First-principles data

Crystal & Space group & System & Theory & Remark & Result & observed \\
\hline
YPd$_{2}$Zn & P6$_{3}$/mmc & - & PBEsol & - & atomic volume 18.0 Å3/atom & - \\
Li2HgSiSe4 & Pmn21 & - & r2SCANh & - & E$_{onset}$ (α = 10 μm⁻¹) 3.084 eV; optical reflectivity at a wavelength of 589 nm 19.62 %; refractive index n (λ = 589 nm) 2.590; imaginary refractive index (589 nm) 0.000; refractive index n (λ = 193 nm) 2.317; imaginary refractive index (193 nm) 1.433 & - \\
Au$_{3}$PSe$_{4}$ & I$\bar{4}$2m & - & PBEsol & - & ΔE$_{f}$ 0.10 eV atom⁻¹ & - \\
Cu7Tl & Fm-3m & - & PET-OMAD-S (machine-learned potential) & - & ΔE$_{f}$ 0.15 eV atom⁻¹ & - \\
Ca3CePd4 & #123 & - & MACE-MPA-0 (machine-learned potential) & - & incompressibility 57 GPa & - \\
Ta$_{5}$AgIn$_{4}$ & P4/mmm & on the lattice of Hf5AgIn4 & SOGGA & - & density of electronic states g(E) within roughly 0.2 eV on either side of the Fermi level 0.602 states/eV per atom & - \\
U2BiN2 & I4/mmm & - & LDA & - & calculated E$_{g}$ 0.00 eV & - \\
D022 vanadium trialuminide & - & +1% biaxial strain in the (110) plane & MACE-MPA-0 (machine-learned potential) & - & atomic volume 14.5 Å3/atom & - \\
Co$_{4}$Ni$_{4}$N & I4/mmm & - & rev-vdW-DF2 & - & total magnetic moment per atom 0.78 Bohr magnetons per atom & - \\
SrTaSb$_{2}$ & R$\bar{3}$m & - & mBEEF & - & density of electronic states g(E) within roughly 0.2 eV on either side of the Fermi level 0.645 states/eV per atom; mean carrier speed at the Fermi energy 3.539 10⁵ m/s & - \\
CaMn$_{2}$P$_{2}$ & I4/mmm & spins ferromagnetic & SOGGA11 & - & total magnetic moment per atom 0.36 Bohr magnetons per atom & - \\
AuInS2 & P42/m & +0.5% biaxial strain in the (001) plane & MGGAC & doubtful & directional harmonic mean hole mass ⟨1/m$_{h}$*⟩⁻¹ 1.579 mₑ & - \\
CoCu$_{3}$Al$_{3}$ & R3m & - & r2SCAN & - & mass per unit volume 6.175 g/cm3; mean nearest-neighbour distance 2.522 Å; cell parameter a 2.693 Å; cell length c 42.47 Å; ⟨d⟩ from the Co site to its 12 NNs 2.580 Å & - \\
TaSSe & - & sheet, +3% uniaxial strain along a shortest lattice vector & PBEsol & without LO-TO splitting & highest Γ-point phonon frequency 359 cm⁻¹ & - \\
NpRh2Ge2 & I4/mmm & +4.5% uniaxial strain along [001] & LDA & - & density of electronic states g(E) within roughly 0.2 eV on either side of the Fermi level 2.011 states/eV per atom; spin polarisation in the vicinity of the Fermi level 76.33 %; largest local magnetic moment (spin contribution) 3.565 μ_B; E$_{strained}$ − E$_{unstrained}$ 17.80 meV/atom; stress along the uniaxial loading direction (positive for tension) 7.520 GPa & - \\
SrCaB$_{4}$C$_{4}$ & P4/nbm & - & HSE12 & - & calculated E$_{g}$ 1.15 eV & - \\
KAgCrO$_{4}$ & I$\bar{4}$ & - & HSE06 & - & atomic volume 20.8 Å3/atom & - \\
TaZr$_{2}$C & Cmmm & - & PBEsol & - & atomic volume 17.2 Å3/atom & - \\
Fr$_{2}$KI$_{3}$ & P$\bar{3}$m1 & P3m1 order with 17% unlike pairs & PBEsol & - & atomic volume 53.2 Å3/atom & - \\
C$_{6}$H$_{5}$BrN$_{2}$ & P$\bar{1}$ & at 2 GPa & HSE06+D3 & - & cell parameter a 6.063 Å; lattice parameter b 7.397 Å; cell length c 7.957 Å; mass per unit volume 2.008 g/cm3; mean nearest-neighbour distance 1.180 Å; minimum first-shell distance around Br 2.078 Å & - \\
Mn$_{4}$Hg$_{2}$S$_{5}$Se & P3m1 & - & HSEsol & - & calculated E$_{g}$ 1.01 eV & - \\
wurtzite cadmium sulphide & - & +0.5% uniaxial strain along [1-100] & r2SCAN & - & calculated lowest direct band-gap energy E$_{dir}$ 1.608 eV & unstrained CdS (wurtzite, P63mc): band gap 2.42 eV (at Γ) \\
BST50 & P4/mmm & - & mBJ & - & calculated lowest direct band-gap energy E$_{dir}$ 2.909 eV & BaSrTi2O6 (alloy, Pm-3m): smallest direct gap 3.96 eV (film, optical transmittance) \\
B4N2PSb & Cm & - & rev-vdW-DF2 & - & atomic volume 11.4 Å3/atom & - \\
Hg2Zn3Se3Te2 & Cm & - & r2SCAN & - & CBM effective mass 0.05 mₑ & - \\
In2AlTeSe2 & Cm & -1% biaxial strain in the (001) plane & rev-vdW-DF2 & - & CBM effective mass 0.11 mₑ & - \\
Cu$_{2}$SiSe$_{3}$ & Cmc2$_{1}$ & - & revPBE0 & - & calculated lowest direct band-gap energy E$_{dir}$ 2.474 eV; median optical transition energy 6.120 eV & - \\
high quartz (silica) & - & -1.6% uniaxial strain along [0001] & GLLB-SC & - & CBM effective mass 0.57 mₑ & SiO2 (amorphous): electron mass 0.5 m_e (film, tunnelling effective mass, thermally grown thin oxide, Fowler-Nordheim tunnelling) \\
MgZn$_{5}$Se$_{2}$Te$_{4}$ & P3m1 & - & MVS & doubtful: the result may have an error that comes from the set-up or the analysis & CBM effective mass 0.27 mₑ & - \\
Sr2RuS4 & I4/mmm & at 1 GPa & r2SCAN & - & density of electronic states g(E) within roughly 0.2 eV on either side of the Fermi level 0.632 states/eV per atom & - \\
Nb$_{2}$MnPd$_{9}$ & P4/mmm & - & PET-OMat-S (machine-learned potential) & without LO-TO splitting & highest Γ-point phonon frequency 212 cm⁻¹ & - \\
Ca$_{2}$LaIn$_{9}$ & I4/mmm & I4/mmm order with 56% unlike pairs & HSE06 & - & density of electronic states g(E) within roughly 0.4 eV on either side of the Fermi level 0.429 states/eV per atom & - \\